Simulation summary

Na3Ag2Cl5 (R-3m), (11-20)-oriented surface, 8.1 Å thick layer by GGA-PBE => average nearest-neighbour interatomic distance 2.657 angstrom, distance between the top and bottom atomic planes of the slab 6.271 angstrom, shortest interatomic distance 2.528 angstrom
WIrO4 (Cmmm), (010)-oriented surface, 10.1 Å thick layer by WC => work function φ 5.00 eV
TaNbCN (Imm2) by PET-MAD-S 1.6 (machine-learned potential) => lowest optical phonon frequency at Γ (imaginary shown as negative) 126.4 cm^-1
zinc blende Si0.5Ge0.5 (F-43m), neutral Ge self-interstitial, 32-atom supercell, Ge-rich conditions by AM05 => defect formation enthalpy ΔH_f 3.01 eV
Au2Cu3 (C2/m), (001) surface, 11.1 Å film by GGA-PBEsol => D(E) averaged from about 0.2 eV below to about 0.2 eV above E_F 0.307 states/eV per atom
Bi4ZnCdS8 (I-4) by PBE+D3(BJ) => hole effective mass m_h* harmonically averaged over directions 1.298 m₀
delafossite CuInO2, Ti substitutional on In, 1/7 substitution by GGA-PBE => a 3.336 angstrom, unit-cell parameter c 17.52 angstrom, mean dopant–neighbour distance over the 6 closest atoms 2.033 angstrom, change in average atomic volume -1.397 %
ScGa2AlO6 (R3), Zn substituting for Al, 1 in 4 by GGA-PBE => a 5.112 angstrom, unit-cell parameter c 13.73 angstrom, mean dopant–neighbour distance over the 6 closest atoms 2.116 angstrom, change in average atomic volume 1.831 %
Pd2Ni3 (C2/m), (001)-oriented surface, 10.9 Å thick layer by r²SCAN => D(E) averaged from about 0.2 eV below to about 0.2 eV above E_F 1.056 states/eV per atom, electron spin polarization in an energy window around E_F -72.93 %, maximum spin magnetic moment on a single atom 0.986 μB
SnGeSi2O8 (C2) by SevenNet-0 (machine-learned potential) => bulk elastic modulus 18 GPa
MgSb2 (P21/m), (010) surface, 4.0 Å film by GGA-PBE => D(E) averaged from about 0.2 eV below to about 0.2 eV above E_F 0.426 states/eV per atom
rock salt NiO, Li substitutional on Ni, Li doping level: 12.5% by LDA (remark: not the ground state) => D(E) averaged from about 0.4 eV below to about 0.4 eV above E_F 0.827 states/eV per atom, electron spin polarization in an energy window around E_F 2.69 %, total spin moment per cell 2.666 μB
zinc blende GaSb, (110)-oriented surface, 11.0 Å thick layer by PBE+D3(BJ) => electron affinity (EA) 4.07 eV; vs experiment: electron affinity = 4.06 eV (single crystal, (110) face, photoelectric threshold minus gap)
InGaZnO4 (R3m), (11-20)-oriented surface, 8.4 Å thick layer by GGA-PBEsol => calculated energy gap 1.23 eV; vs experiment: bulk InGaZnO4 (R-3m): band gap = 3.27 eV (powder, optical gap)
ordered InP0.4As0.6 (Imm2), neutral In vacancy defect (next to 4 As), 30-site supercell by r²SCAN+rVV10 => calculated E_LUMO − E_HOMO 0.000 eV
ordered AlAs0.2Sb0.8 (R3m) by GGA-PBE => effective mass of electrons 0.12 m₀
PtPdSe2S2 (P-1), neutral S-on-Se antisite (next to 2 Pd and 1 Se), 24-site supercell by rev-vdW-DF2 => average outward movement of the atoms coordinating the defect site -0.039 angstrom, largest atomic shift in the host crystal 0.062 angstrom
vacancy-ordered double perovskite Cs2TeCl6, (111)-oriented surface, 6.0 Å thick layer by r²SCAN => IP 6.23 eV
BiSbTa2Se8, sheet by WC => D(E) averaged from about 0.4 eV below to about 0.4 eV above E_F 0.290 states/eV per atom
ordered Ni3Ge0.5Si0.5 (P4/mmm), neutral Ge-on-Ni antisite (next to 8 Ni and 4 Si), 32 atoms per supercell, pure elements as reference by GGA-PBE => defect formation enthalpy ΔH_f 0.90 eV
ordered Si0.5Ge0.5O2 (C2221) by r²SCAN => average distance between Ge and its 4 nearest neighbours 1.735 angstrom
Zr2TiSnO8 (I-4m2) by GGA-PBE => direction-averaged optical dielectric constant 5.055, long-wavelength refractive index n_∞ averaged over polarisation directions 2.248, double refraction (n_e − n_o) 0.176
HfO2 (P42/nmc), (100) surface, 3.6 Å film by GGA-PBE => electron affinity (EA) 2.17 eV; vs experiment: HfO2 (phase not stated): electron affinity = 2.5 eV
orthorhombic FeS2 by GGA-PBE (remark: doubtful: it includes the strain energy of another functional's geometry) => enthalpy of formation -0.51 eV per atom; vs experiment: formation enthalpy = -169.4 kJ/mol (marcasite, 298 K)
2H-SiC (P63mc), As substitutional on C, +1.5% biaxial strain in the (0001) plane, 1/18 doping by RPBE+D3 (remark: doubtful: it includes the strain energy of another functional's geometry) => substitution energy E_sub 3.96 eV
Li3Cl2Br (I4/mmm) by LDA => bulk elastic modulus 36 GPa
Ni5Pd3Ag2Cu2In4 (Cm) by GGA-PBEsol => D(E) averaged from about 0.4 eV below to about 0.4 eV above E_F 0.547 states/eV per atom, alloy formation enthalpy from the Pm parent compounds Ni4AgCuIn2 and Pd4AgCuIn2 12.48 meV per atom
YAlN2 (P3m1), (11-20) surface, 6.9 Å film by PBE0@PBE => electron affinity (EA) 1.51 eV
rock salt TiN (Fm-3m), (110)-oriented surface, 6.0 Å thick layer by LDA => surface energy σ 3.38 J m⁻²
TiVO4 (Cmmm) by PW91 => total magnetic moment per atom 0.17 Bohr magnetons per atom
In6Se5S (Cm) by r²SCAN+D3(BJ) => effective mass of electrons 0.13 m₀
Li2GeO3 (Cmc21) by HSE06@PBE => calculated minimum direct band gap 5.599 eV; vs experiment: optical gap = 6.0 eV